L10 PdAu
functional: GGA-PBEsol
intrinsic resistivity at 300 K: 3 micro-ohm cm
measured: PdAu (alloy, Fm-3m): resistivity 23.53 μΩ cm (293 K, recommended value from a critical evaluation of measurements)

Pb2SnS3 (space group #139)
functional: GGA-PBEsol
C44: 18.94 GPa
Poisson's ratio (Hill): 0.269
polycrystalline longitudinal sound velocity: 3.848 km/s
transverse sound velocity v_t of the polycrystalline aggregate: 2.162 km/s
θ_D from the mean sound velocity: 245.0 K